First-principles data

Calculations on Ba5PdGaPb (Fmmm) with r2SCAN meta-GGA yield a calculated band gap of 0.00 eV.
In experiments on BiAgSe2 (P-3m1), the band gap is 0.6 eV (at an unstated temperature). With HSE06 hybrid DFT, we obtain for rhombohedral BiAgSe2 (R-3m) a calculated band gap of 0.72 eV.
With HSE06 hybrid DFT, we obtain for VPbO3 (P4mm) a calculated band gap of 3.03 eV.
With DFT (PBE), we obtain for Rb2Cs4Se3 (P42/mnm) a calculated band gap of 1.06 eV.